Computed values

According to DFT (PBEsol), Fe2CoNi (P4/mmm) has a mean atomic volume of 11.0 Å3/atom.
At the DFT-LDA level, a two-dimensional structure of ordered FeSe0.25Te0.75 (Amm2) (1 layer) shows a largest on-site spin moment of 1.822 Bohr magnetons.
According to DFT (PBEsol), neutral copper on the ruthenium site (CuRu) (site 5 of 5) in Ta6NbRu5Cu2 (Pm) (28-atom cell) has a density of states N(E) averaged over approximately E_F ± 0.4 eV of 0.677 states/eV per atom.
According to DFT (PBEsol), ordered Na0.75Li0.25S(11-20) (P-6m2) (6.5 Å film) has an EA of 3.00 eV.
According to PET-OMat-S (machine-learned potential), TiHfCN (P4/mmm) has an elastic stiffness c44 of 162.4 GPa.
At the DFT (PBE) level, ordered AlP0.2As0.8 (Imm2) shows an aggregate shear-wave velocity V_S of 3.500 km s⁻¹ and a Debye characteristic temperature from elastic data of 407.2 K.
According to PBE+D3, cinnabar CdTe(10-10) (5.2 Å film) (remark: doubtful: it includes the strain energy of another functional's geometry) has a specific surface energy of 0.47 J/m^2.
According to DFT-LDA, a two-dimensional structure of BP (P6_3/mmc) (3 layers) has an ionization potential of 5.33 eV.
According to GFN1-xTB (tight binding), a neutral vacancy on the selenium sublattice (VSe) in TiSe (P6_3/mmc) (36-atom cell) has a density of states N(E) averaged over approximately E_F ± 0.4 eV of 3.348 states/eV per atom.
According to DFT (r2SCAN), a substitutional oxygen impurity at the nitrogen site (ON) (next to 3 In and 3 Y) in YInN2 (P-3m1) (16.7% O) has a unit cell dimension a of 3.402 Å, a unit-cell parameter c of 16.55 Å, a ⟨d_NN⟩ (dopant site, 6-fold coordination) of 2.462 Å and a relative change in mean atomic volume of 1.243 %.
At the DFT (PBEsol) level, TiVSi4 (F222) shows a density of states N(E) averaged over approximately E_F ± 0.4 eV of 0.362 states/eV per atom.
At the MS2 level, Sn2BiNbO6 (R3) shows a hole effective mass (harmonic mean over directions) of 0.561 m_e.
According to optB88-vdW, a substitutional tin impurity at the antimony site (SnSb) in hexagonal Ge2Sb2Te5 (P-3m1) (25% Sn) has a calculated energy gap between occupied and unoccupied states of 0.000 eV.
At the PW91 level, the (001) surface of Au (Im-3m) (5.0 Å film) (remark: doubtful: it includes the strain energy of another functional's geometry) shows a specific surface energy of 1.03 J/m^2. In experiments on Au (Fm-3m), the mean surface energy is 1.4 J/m² (solid-vapor).
At the DFT (PBE) level, TlSe(10-10) (P6_3/mmc) (17.9 Å film) shows a calculated band gap of 0.00 eV. In experiments on bulk TlSe (I4/mcm), the band gap is 0.74 eV (298 K).
At the DFT (PBEsol) level, a substitutional germanium impurity at the aluminum site (GeAl) in Bi2FeAlO6 (R3) (1 in 4) shows a unit cell dimension a of 5.500 Å, a unit-cell parameter c of 13.54 Å, a ⟨d_NN⟩ (dopant site, 6-fold coordination) of 1.918 Å and a relative change in mean atomic volume of 0.883 %.
According to DFT (PBEsol), marcasite-type RuSb2 has a unit cell dimension a of 5.955 Å, a b-axis length of 6.663 Å and a unit-cell parameter c of 3.175 Å. Measurements on it find a = 5.951, b = 6.674, c = 3.179 Å (diffraction, on the paper's own axes).
At the PET-OMat-S (machine-learned potential) level, ordered Sn0.5Si0.5C(11-20) (P6_3mc) (5.0 Å film) shows a specific surface energy of 1.69 J/m^2.
At the optB88-vdW level, Ti2CTe2 (Fmmm) shows a mean atomic volume of 23.3 Å3/atom.
According to DFT (PBE), NbPS(001) (Immm) (5.9 Å film) has a density of states N(E) averaged over approximately E_F ± 0.2 eV of 0.477 states/eV per atom.
According to DFT (r2SCAN), a neutral vacancy on the hafnium sublattice (VHf) in t-HfO2 (24-atom cell) has a total spin magnetic moment of the cell of 4 Bohr magnetons and a largest on-site spin moment of 0.672 Bohr magnetons.
At the SCC-DFTB (tight binding) level, 4H-Ag (P63/mmc) shows a density of states N(E) averaged over approximately E_F ± 0.2 eV of 0.337 states/eV per atom and a ⟨v_F⟩ of 11.56 10⁵ m/s.
At the DFT (PBE) level, ordered GaAs0.8Sb0.2 (R3m) shows a G_VRH of 32.73 GPa, an E_Hill of 82.20 GPa, an elastic stiffness c11 of 102.3 GPa, an elastic stiffness c12 of 40.34 GPa, an elastic stiffness c13 of 25.23 GPa and an elastic stiffness c33 of 118.5 GPa.
According to MACE-MPA-0 (machine-learned potential), MnZn4Se5(11-20) (R3m) (6.1 Å film) has a specific surface energy of 0.36 J/m^2.
According to DFT (PBE), Y2C electride(11-20) (R-3m) (5.4 Å film) has a specific surface energy of 1.37 J/m^2.
At the PBE0@PBE level, wurtzite AlAs(11-20) (8.0 Å film) shows a calculated E_g (direct) of 2.991 eV. Experiment gives bulk AlAs (zincblende, F-43m) a smallest direct gap of 3.03 eV (300 K, excitonic gap, high impurity content, photoluminescence).
At the hybrid DFT (HSE06) level, a two-dimensional structure of ordered Hf0.5Zr0.5S2 (P2/m) (2 layers) shows a calculated E_g (direct) of 1.850 eV.
According to DFT-LDA, a two-dimensional structure of Bi2Te3 (R-3m) (3 layers) has an ionization potential of 5.15 eV. Experiment gives Bi2Te3 (R-3m) an ionisation energy of 5.3 eV (photoemission threshold).
According to DFT (PBEsol), a neutral Mo vacancy (next to 3 C and 3 N) in TiMoCN (P3m1) (32-atom cell, from the pure elements) has a formation energy of 5.29 eV.
According to HSE06@PBE, zinc-blende InP(110) (12.6 Å film) has a calculated band gap of 1.62 eV. In the lab, bulk InP (sphalerite, F-43m) shows a band gap of 1.35 eV (at Γ).
According to B3LYP, SrTiO3 (Pm) has a calculated width of the largest electronic gap close to E_F of 3.625 eV and a calculated energy gap between occupied and unoccupied states of 3.625 eV. In experiments on SrTiO3 (perovskite), the band gap is 3.2 eV (approximate value).
According to r²SCAN+rVV10, Pb4SnS3Te2(010) (I4mm) (6.2 Å film) has an EA of 3.09 eV.